DFT results

Task: estimate the HSE06 result for Cs13Nb2In6As10 [P-1].
Answer: computed minimum vertical gap between the valence and conduction bands 0.70 eV

Q: What does HSE06 give for tetragonal yttrium oxyfluoride [P4/nmm, no. 129]?
A: The computed minimum vertical gap between the valence and conduction bands is 6.89 eV and the computed Eg (with SOC) is 6.64 eV.
Experimentally, YOF (R-3m) has a band gap of 7.2 eV (powder).

Q: What does HSE06 give for TiMnRuSb [F-43m]?
A: The computed minimum vertical gap between the valence and conduction bands is 1.98 eV, the computed Eg (with SOC) is 1.15 eV and the computed minimum direct band gap with spin-orbit coupling is 1.94 eV.

Task: estimate the r²SCAN+rVV10 result for C14H12F2N6O2S [P-1].
Answer: computed minimum vertical gap between the valence and conduction bands 2.98 eV